{"compound": "beta-brass (CuZn)", "space_group": "No. 221", "method": "DFT (r2SCAN)", "cell volume per atom [Å^3/atom]": 12.5, "expt.": "volume 12.77 Å³/atom (diffraction)"}